Formula & Symmetry & System & experiment & Functional & Remark & Result \\
\hline
In2Al3As5 & R3m & -3% biaxial strain in the (0001) plane & - & PET-OMat-S+D3(BJ) (machine-learned potential) & - & E(ε) − E(0) 19.63 meV atom⁻¹; mean in-plane normal stress in the tension-positive convention -4.338 GPa \\
ScNbO$_{4}$ (scandium niobate) & P2$_{1}$, monoclinic & - & - & SevenNet-l3i5 (machine-learned potential) & - & lowest zone-centre optic mode frequency (negative when imaginary) 108.1 cm-1 \\
GeSi$_{7}$ & Amm2, orthorhombic & +0.5% biaxial strain in the (100) plane & - & GFN1-xTB (tight binding) & - & E(ε) − E(0) 0.571 meV atom⁻¹; mean in-plane normal stress in the tension-positive convention 0.813 GPa \\
PbTiO$_{3}$ (lead titanate) & R3m, rhombohedral & - & - & r2SCAN0 & - & calculated energy gap 4.61 eV \\
Pd2Co2SeSTe2 & P3m1 & - & - & PBE & - & density 8.112 g/cm3; average distance from each atom to its closest neighbor 2.543 Å; a 3.834 Å; cell parameter along the c axis 11.20 Å; average distance from the Co site to its 8 nearest neighbors 2.582 Å \\
Si$_{5}$Ge$_{2}$Sn$_{3}$ & Cm, monoclinic & +1% biaxial strain in the (001) plane & - & PET-OMat-S (machine-learned potential) & - & volume per atom 25.4 Å^3/atom \\
LaTiO$_{2}$Se & P4/mmm, tetragonal & on the lattice of LaTiO2S & - & LDA & - & DOS near E$_{F}$ (about ±0.2 eV) 0.373 states/eV per atom \\
hexagonal titanium diboride & - & - & - & rev-vdW-DF2 & - & DOS near E$_{F}$ (about ±0.2 eV) 0.136 states/eV per atom \\
Zn$_{2}$GaAl$_{3}$O$_{8}$ & Cm, monoclinic & +1.5% biaxial strain in the (001) plane & - & PBE & - & volume per atom 10.5 Å^3/atom \\
Co$_{2}$PtNi & P4/mmm, tetragonal & - & - & RPBE & - & elastic stiffness c12 180.7 GPa; elastic stiffness c13 144.6 GPa; elastic stiffness c33 282.9 GPa; elastic stiffness c44 131.8 GPa; maximum local spin moment 1.847 μB; VRH Poisson's ratio 0.287 \\
hcp aluminum & P6$_{3}$/mmc, hexagonal & - & Al (phase not stated): band gap = 0 eV (a metal, no gap) & r2SCAN+D3(BJ) & - & calculated energy gap 0.00 eV \\
Ti$_{2}$TaPd$_{3}$Si$_{3}$ & Amm2, orthorhombic & +4.5% shear strain between [010] and [100] & - & r2SCAN & - & DOS near E$_{F}$ (about ±0.2 eV) 0.447 states/eV per atom; E(ε) − E(0) 11.69 meV atom⁻¹; shear stress τ 5.583 GPa \\
Ga$_{3}$AlO$_{6}$ & R3, rhombohedral & +1.5% uniaxial strain along [0001] & - & PBEsol & without LO-TO splitting & highest phonon wavenumber at q = 0 (without LO–TO splitting) 678 cm-1 \\
diamond-cubic Ge & Fd-3m & - & volume = 22.63 Å³/atom (298 K, diffraction) & LAK & - & volume per atom 24.0 Å^3/atom \\
GeSSe & C2, monoclinic & C2 order & - & RPBE & - & m$_{e}$* 0.66 mₑ \\
Ni2Si3 & P-3m1 & - & - & PBE & - & DOS near E$_{F}$ (about ±0.2 eV) 0.450 states/eV per atom \\
PbOsAs2 & R3m & at 4 GPa & - & PBEsol & - & volume per atom 24.1 Å^3/atom \\
Ga$_{6}$NP$_{3}$Sb$_{2}$ & P3m1, trigonal & on the lattice of In6NP3Sb2 & - & PBEsol & - & DOS near E$_{F}$ (about ±0.4 eV) 0.145 states/eV per atom \\
Co2PdSi6 & Immm & - & - & PBEsol & - & DOS near E$_{F}$ (about ±0.2 eV) 0.294 states/eV per atom \\
W$_{3}$MoS$_{6}$Te$_{2}$ & Pm, monoclinic & +0.75% biaxial strain in the (001) plane & - & r2SCAN+D3(BJ) & - & a 5.649 Å; cell parameter along the b axis 3.284 Å; cell parameter along the c axis 13.10 Å; density 7.490 g/cm3; average distance from each atom to its closest neighbor 2.455 Å; distance from molybdenum to the closest atom in its first coordination shell 2.411 Å \\
Rh (rhodium) & Fm-3m, cubic & - & C44 = 184 GPa (single crystal) & PBE & - & elastic stiffness c44 179.9 GPa \\
ZrMoS4 & P-6m2 & - & - & GFN1-xTB (tight binding) & doubtful: it relaxed to a cell whose proportions differ from the given one's by over 8% & lowest zone-centre optic mode frequency (negative when imaginary) 25.09 cm-1 \\
Hf$_{4}$SO$_{7}$ & P1, triclinic & +2% uniaxial strain along [010] & - & LDA & - & volume per atom 11.6 Å^3/atom \\
HfSiO$_{4}$ (hafnium silicate) & I-4m2, tetragonal & - & - & GW (G0W0 from PBE) & - & calculated minimum direct energy gap 6.239 eV \\
Ga$_{3}$P$_{2}$As & P3m1, trigonal & -1.6% biaxial strain in the (0001) plane & - & GLLB-SC & - & calculated minimum direct energy gap 2.225 eV \\
HfZr$_{2}$Ti$_{3}$N$_{6}$ & Cm, monoclinic & -3% biaxial strain in the (001) plane & - & MACE-MPA-0 (machine-learned potential) & - & volume per atom 10.5 Å^3/atom \\
SrZrC$_{4}$ & C2/m, monoclinic & - & - & PBEsol & - & volume per atom 13.7 Å^3/atom \\
Sc$_{2}$Nb$_{2}$AuCu & Cm, monoclinic & +0.75% biaxial strain in the (001) plane & - & PBEsol & - & first-shell Au bond distance (max.) 3.243 Å \\
LuScO2Br2 & P4mm & -1.2% biaxial strain in the (001) plane & - & PBE+D3(BJ) & - & out-of-plane strain normal to (001) 1.077 % \\
Sc$_{3}$AlN$_{4}$ & R-3m, rhombohedral & - & - & PBEsol & doubtful: the gap is so narrow that the bands may be crossed or inverted & calculated energy gap 0.11 eV \\
LiAsF$_{6}$ (lithium hexafluoroarsenate) & R-3, rhombohedral & - & - & PBEsol & doubtful & volume per atom 12.0 Å^3/atom \\
Au2Na & Fd-3m & +1.5% uniaxial strain along [110] & - & PBE & - & density 11.02 g/cm3; average distance from each atom to its closest neighbor 2.958 Å; distance from sodium to the closest atom in its first coordination shell 3.266 Å; first-shell Na bond distance (max.) 3.459 Å; average transverse strain -0.456 % \\